DFT results

According to PET-OMat-S+D3(BJ) (machine-learned potential), ordered Mg₀.₂₅Cd₀.₂₅Zn₀.₅Te (No. 156) has an average volume per atom of 31 Å^3/atom.
According to HSE06, BaTiAs₂S₈ (No. 147) has an average volume per atom of 23 Å^3/atom.
According to rev-vdW-DF2, BaSrGa (F-43m) has an average volume per atom of 42 Å^3/atom.
According to MS-B86bl, Nb₇Mo (No. 123) has an average volume per atom of 17 Å^3/atom.
According to LDA, scheelite-type CaMoO₄ (No. 88) has an average volume per atom of 12 Å^3/atom. Experimentally, CaMoO4 (I41/a) has a volume of 12.98 Å³/atom (diffraction).
At the LDA level, SrIrGe₃ (No. 107) shows an average volume per atom of 19 Å^3/atom.
At the PBEsol level, ScGe (No. 62) shows an average volume per atom of 19 Å^3/atom.
According to HISS, Ba₂Ni₂Pt (No. 164) has an average volume per atom of 30 Å^3/atom.
At the PBEsol level, Nb₂Fe₃Sn₂ (No. 160) shows an average volume per atom of 15 Å^3/atom.
At the rVV10 level, ordered TiPtS₁.₅Se₂.₅ (No. 6) (+0.75% [001] uniaxial strain) shows an average volume per atom of 22 Å^3/atom.
At the BEEF-vdW level, La₂Ag₂SiZn (No. 156) shows an average volume per atom of 25 Å^3/atom.
At the rVV10 level, La₄AsPBr₄ (No. 12) shows an average volume per atom of 32 Å^3/atom.